Computed values

triclinic LiTa2WB6 (P-1) by PBE -> volume 9.6 Å³/atom
triclinic Hg3O2 (P-1) by PBEsol -> volume 17.9 Å³/atom
tetragonal Cd3GaSb3 (P4_2/ncm) by r2SCAN+rVV10 -> volume 30.0 Å³/atom
cubic Lu3InO (Pm-3m) by PBE -> volume 20.4 Å³/atom
monoclinic TlCrCl3 (P2_1/c) by r2SCAN+U+rVV10 -> volume 24.7 Å³/atom
Sm2O2Te (I4/mmm) by PBE -> volume 20.7 Å³/atom; vs observed: volume = 20.23 Å³/atom (diffraction)
cubic CoMnFe4O8 (F-43m) by r2SCAN+U -> volume 10.9 Å³/atom
tetragonal Mn2OsPt3Zn2 (P4/mmm) by r2SCAN -> volume 14.1 Å³/atom
rhombohedral Mg4NiS5 (R-3m) by r2SCAN -> volume 16.9 Å³/atom
rhombohedral LiOsF6 (R-3) by r2SCAN -> volume 12.5 Å³/atom
LaTh2PS4 (Pna21) by r2SCAN+rVV10 -> volume 23.6 Å³/atom
monoclinic Eu2CrTaO6 (P2_1/c) by PBE -> volume 12.3 Å³/atom
orthorhombic TaBeB (Pnma) by PBE -> volume 10.2 Å³/atom
Lu2Fe3Al (P63/mmc) by r2SCAN -> volume 16.4 Å³/atom
orthorhombic Li3CoO4 (Cmmm) by r2SCAN+U -> volume 8.0 Å³/atom
Na2MnH2O (P21/c) by r2SCAN -> volume 12.0 Å³/atom
rhombohedral cesium bromodichloride (CsBrCl2) (R-3m) by r2SCAN+rVV10 -> volume 31.8 Å³/atom
triclinic HgB2O3 (P-1) by r2SCAN+rVV10 -> volume 13.2 Å³/atom
cubic Mn2RuRh (Fm-3m) by r2SCAN -> volume 13.6 Å³/atom
triclinic LiMg3Mn2Te6 (P1) by r2SCAN -> volume 33.7 Å³/atom
hexagonal LiSrPdH3 (P6_3/mmc) by r2SCAN -> volume 13.1 Å³/atom
monoclinic K2AgFeBr6 (P2_1/c) by r2SCAN+rVV10 -> volume 28.4 Å³/atom
cubic LiPd2P (Fm-3m) by r2SCAN -> volume 13.0 Å³/atom
tetragonal Cs2ZrWN4 (I-4) by PBE -> volume 22.1 Å³/atom
triclinic LiMoO2 (P-1) by r2SCAN -> volume 9.2 Å³/atom
tetragonal Zr2PdAu3Zn2 (P4/nmm) by PBE -> volume 17.8 Å³/atom
monoclinic Th2NbVS6 (P2_1/c) by r2SCAN -> volume 20.9 Å³/atom
rhombohedral Pb3SF4 (R-3m) by PBE -> volume 20.4 Å³/atom
hexagonal NdZn3As3 (P6_3/mmc) by r2SCAN -> volume 22.0 Å³/atom
tetragonal SrCo2C2 (I4/mmm) by r2SCAN -> volume 12.2 Å³/atom
rhombohedral TlMnScSe3 (R3m) by r2SCAN -> volume 25.9 Å³/atom
triclinic Ni4BeAl2Si (P1), non-spin-polarized by r2SCAN -> volume 11.0 Å³/atom